Simulation summary

| crystal | space group | system | theory | remark | result | experimental value |
|---|---|---|---|---|---|---|
| Ta5NbN6 | P-62m | - | rSCAN | doubtful: it includes the strain energy of another functional's geometry | energy of formation -1.39 eV per atom | - |
| ordered SnS0.5Se1.5 | - | 2D slab | DFT-PBE | - | electron affinity 5.27 eV | - |
| N2SiZn | R-3m, No. 166 | sheared by +3.6% between the [0001] and [11-20] axes | DFT-r2SCAN | - | hole mass (harmonic mean over directions) 0.654 m_e; energy relative to the unstrained cell 2.392 meV/atom; shear stress 2.482 GPa | - |
| MgO3Ti | C2/m, No. 12 | under biaxial strain of +3% in the (001) plane | MACE-MPA-0+D3(BJ) (machine-learned potential) | - | volume 11.0 Å³ per atom | unstrained MgO3Ti (R-3): volume 10.25 Å³/atom (diffraction) |
| RuPBr | P-6m2 | at 0.5 GPa | DFT (LDA) | - | net moment 0.32 μB per atom | - |
| Fe2Hg9K | P6/mmm, No. 191 | - | r2SCAN+rVV10 | - | density of states within about 0.4 eV of the Fermi level 0.518 states/eV per atom; spin polarisation near the Fermi level -35.82 %; largest spin moment on one atom 3.025 μB | - |
| MnPt | Pm-3m, No. 221 | - | DFT-PBEsol | not the ground state | volume 14.6 Å³ per atom | MnPt (P4/mmm): volume 14.66 Å³/atom (diffraction) |
| Janus SSeSn | P3m1, No. 156 | - | DFT (LDA) | - | theoretical smallest direct gap 0.994 eV | - |
| AgCl2Cu | P3m1, No. 156 | under biaxial strain of +1.2% in the (0001) plane | GFN1-xTB (tight binding) | without LO-TO splitting | top optical phonon 257 cm⁻¹ | - |
| CGe3Si2Sn2 | Amm2, No. 38 | [010] axis strained by +1.5%, remaining dimensions unchanged | DFT (LDA) | - | theoretical band gap 0.00 eV | - |
| Ruddlesden-Popper Ba2O4Ru | - | - | DFT-PBE | - | density of states within about 0.2 eV of the Fermi level 0.497 states/eV per atom; largest spin moment on one atom 1.025 μB | - |
| Ba2O6TiZr | P4/mmm, No. 123 | +1.5% [110] uniaxial strain | DFT-r2SCAN | - | theoretical smallest direct gap 2.351 eV | - |